Q: What does r²SCAN+rVV10 give for HgBr (space group I4/mmm)?
A: The V/N is 29.9 Å^3/atom.
Experiment gives HgBr (I4/mmm) a volume of 30.00 Å³/atom (diffraction).